First-principles data

| compound | space group | experimental value | theory | remark | result |
|---|---|---|---|---|---|
| Li2ZrCl6 | P-31m | - | DFT-r2SCAN | - | ΔHf -2.08 eV atom⁻¹ |
| CsKSe | P63/mmc | - | r2SCAN+rVV10 | the crystal is unstable | ΔE for loss of solid elemental Se 3.92 eV per Se atom |
| CoGeMg | P4/nmm | - | r2SCAN+rVV10 | the magnetic order is undecided | net magnetic moment μ 0.00 μ_B/atom |
| Ag2F6K | Aea2 | - | DFT-r2SCAN | - | average volume per atom 15.3 A^3/atom |
| AuAsF8 | P-1 | - | r2SCAN+D4 | - | average volume per atom 14.1 A^3/atom |
| H6O2Si2 | P21 | - | r2SCAN+rVV10 | - | average volume per atom 11.1 A^3/atom |
| Ag3F2 | C2/m | - | DFT-HSE06 | - | average volume per atom 17.3 A^3/atom |
| CaIn2Mg2N4 | P-3m1 | - | DFT-r2SCAN | - | average volume per atom 14.1 A^3/atom |
| KNaThF6 | P-3 | - | DFT-HSE06 | - | theoretical electronic band gap 9.31 eV |
| CoF8Fe | P-1 | - | r2SCAN+U | - | theoretical direct band gap 1.42 eV |
| LuCu2ScS4 | P2/m | - | HSEsol | - | theoretical electronic band gap 1.99 eV |
| Cl2H6NP | C2/m | - | r2SCAN+D4 | - | crystal density 1.52 g/cm^3; energy above the lowest-energy combination of other phases 47 meV atom⁻¹ |
| Tl2HSBr | P21/m | - | r2SCAN+rVV10 | - | average volume per atom 25.9 A^3/atom |
| As6Br2Th5 | C2 | - | r2SCAN+rVV10 | - | average volume per atom 27.4 A^3/atom |
| Ca2Cl6Pb | Immm | - | DFT-r2SCAN | - | electronic part of the relative permittivity at the r²SCAN level 3.44 |
| wurtzite-derived orthorhombic zinc tin nitride | Pna21 | - | DFT-HSE06 | - | theoretical electronic band gap 1.34 eV |
| As2Ca4Mn2Se3 | P-3m1 | - | r2SCAN+rVV10 | - | ΔHf -1.69 eV atom⁻¹ |
| Sr2MnWO6 | I4/m | Sr2MnWO6 (P21/c): volume 12.92 Å³/atom (diffraction) | r2SCAN+U | - | average volume per atom 12.9 A^3/atom |
| Cu2S4Sn | I-4 | - | DFT-r2SCAN | the magnetic order is undecided | net magnetic moment μ 0.11 μ_B/atom |
| YCoSn | Pnma | - | DFT-PBE | - | net magnetic moment μ 0.00 μ_B/atom |
| EuGe2Ni2 | I4/mmm | - | DFT-PBE | - | maximum on-site magnetic moment 6.65 μ_B; magnetization 0.00 T; magnitude of the spin polarisation P at the Fermi energy 0.0 %; energy of the lowest non-ferromagnetic order relative to the ferromagnetic state -10 meV per magnetic atom |
| NiTiZn | P63/mmc | - | DFT-PBE | - | average volume per atom 13.6 A^3/atom |
| ClCuF | P21 | - | DFT-r2SCAN | - | crystal density 3.82 g/cm^3; energy above the lowest-energy combination of other phases 77 meV atom⁻¹; cohesive energy per atom 3.24 eV atom⁻¹ |
| AgCuF5 | P-1 | - | DFT-HSE06 | - | average volume per atom 13.7 A^3/atom |